Simulation summary

Crystal	Symmetry	System	Functional	Remark	Result	lab value
Ag3Cu3Sn2 intermetallic	Pmm2	(001) in-plane biaxial strain of +1.5%, no out-of-plane cell relaxation	LDA	-	density of states within about 0.2 eV of the Fermi level 0.266 states/eV per atom	-
PbSiF6	R-3	-0.5% biaxial strain in the (10-10) plane	GGA-PBEsol	-	volume 13.2 Å³/atom	-
copper aluminum iodide CuAlI4	-	2D form	GGA-PBE	-	lattice constant a 4.054 Å; lattice constant b 7.087 Å; mean distance to the nearest neighbour 2.781 Å; height between the outermost atoms 3.329 Å; shortest distance from Al to its first shell of neighbours 2.726 Å; longest distance from Al to its first shell of neighbours 2.840 Å	-
CoAgCu3 intermetallic	I4mm	(001)-plane biaxial strain: +1.6%	GGA-PBEsol	-	calculated band gap 0.00 eV	-
ZrTiCl8	P2	-	r²SCAN+D3(BJ)	-	shortest distance from Ti to its first shell of neighbours 2.179 Å; longest distance from Ti to its first shell of neighbours 2.570 Å	-
HCrO2	Cmcm	-	r²SCAN+rVV10	doubtful: it includes the strain energy of another functional's geometry	formation energy -1.94 eV/atom	Cr2O3(H2O) (phase not stated): formation enthalpy -360 kcal/mol, or -1.95 eV/atom (298 K)
ordered SnS1.5Te0.5	C2	at a pressure of 0.5 GPa	r²SCAN	-	lattice constant a 11.70 Å; lattice constant b 5.858 Å; lattice constant c 6.104 Å; density 4.122 g/cm³; mean distance to the nearest neighbour 2.470 Å; shortest distance from S to its first shell of neighbours 2.417 Å	-
SrRuO3	Pnma	-1.2% biaxial strain in the (100) plane	TPSS	-	density of states within about 0.4 eV of the Fermi level 0.836 states/eV per atom	-
BaMgOS	R3m	fixed SrMgOS cell	GGA-PBEsol	-	mean distance to the nearest neighbour 2.461 Å; mean distance from the Ba site to its 3 nearest neighbours 2.545 Å	-
WMoS2Se2	Cm	(100)-plane biaxial strain: +1%	GW (G0W0 from PBE)	-	calculated smallest direct gap 1.554 eV	WMoS2Se2 (alloy, P63/mmc): optical gap 1.74 eV (nanostructure, UV-Vis absorbance)
zirconium hafnium nitride Zr2HfN3	Immm	-	GGA-PBEsol	-	density of states within about 0.2 eV of the Fermi level 0.327 states/eV per atom	-
RuIrAg2Al5 intermetallic	Pmm2	fixed RuIrCu2Al5 cell	GGA-PBEsol	-	density of states within about 0.2 eV of the Fermi level 0.694 states/eV per atom	-
Sn3SiC4	P-43m	-	GGA-PBEsol	-	volume 14.3 Å³/atom	-
In5AlSb2As4	Pmm2	-	HSE	-	calculated band gap 0.50 eV	-
H4CaMgO4	C2/m	-	PBE+D3(BJ)	-	formation energy -1.86 eV/atom	-
CsCl-type PdMg	Pm-3m	-	GGA-PBE	doubtful	mean Fermi velocity 6.766 10⁵ m/s	-
tin oxide SnO	-	2D form	GGA-PBEsol	-	electron affinity 2.52 eV	-
WSTe	R3m	(0001)-plane biaxial strain: +0.5%	r²SCAN+rVV10	-	energy relative to the unstrained cell 0.706 meV/atom; mean in-plane stress, positive in tension 1.085 GPa	-
NaMgAs	P4/nmm	-1.2% biaxial strain in the (001) plane	PBE+D3(BJ)	-	lowest optical phonon at the zone centre (negative if imaginary) 109.5 cm⁻¹	-
In2Ga3P4As	Imm2	(010)-plane biaxial strain: +1.6%	revPBE	-	hole mass (harmonic mean over directions) 0.134 m_e	-
titanium vanadium oxide TiVO4	R-3m	-	CHGNet 0.3.0 (machine-learned potential)	-	volume 9.3 Å³/atom	-
Zn2SnGeO6	R3	ε = +3% along [0001], all other strain components zero	GGA-PBEsol	-	mean distance to the nearest neighbour 1.961 Å; shortest distance from Ge to its first shell of neighbours 1.912 Å; longest distance from Ge to its first shell of neighbours 1.966 Å	-
magnesium zinc oxide Mg4Zn3O7	Cm	-	GGA-PBEsol	-	calculated smallest direct gap 2.519 eV	-
MoReS3Se	P3m1	-	GGA-PBE	-	magnetic moment 0.09 μB/atom	-
WMo3Se2Te6	Pm	(001)-plane biaxial strain: +1%	rev-vdW-DF2	-	calculated smallest direct gap 0.860 eV	-
GeHf2C2Sn	P3m1	-	GGA-PBE	-	volume 19.0 Å³/atom	-
HfO2	P42/nmc	-1.5% biaxial strain in the (001) plane, other dimensions held	SCAN	-	energy relative to the unstrained cell 11.65 meV/atom; mean in-plane stress, positive in tension -10.78 GPa	-
ordered RuGe0.25Si0.75	R3	(11-20)-plane biaxial strain: +1.2%	GGA-PBEsol	-	lattice constant c 8.352 Å; density 8.695 g/cm³; mean distance to the nearest neighbour 2.396 Å; shortest distance from Si to its first shell of neighbours 2.381 Å; longest distance from Si to its first shell of neighbours 3.005 Å; strain normal to the (11-20) plane -0.855 %	-
CrSBr	Pmmn	-	vdW-DF-cx	-	largest spin moment on one atom 2.865 μB	ordered moment 3.09 μB (for Cr, at 1.8 K, by neutron diffraction, on a powder)
Ag3Cu3Al2 intermetallic	Pmm2	-	PET-OMat-S (machine-learned potential)	-	formation energy -0.06 eV/atom	-
MgNiTi2O6	R3	+1% biaxial strain in the (0001) plane	SevenNet-l3i5+D3(BJ) (machine-learned potential)	-	energy relative to the unstrained cell 2.285 meV/atom; mean in-plane stress, positive in tension 3.562 GPa	-
NbAg	Cmmm	-	SCAN	-	density of states within about 0.2 eV of the Fermi level 0.708 states/eV per atom; mean Fermi velocity 5.766 10⁵ m/s	-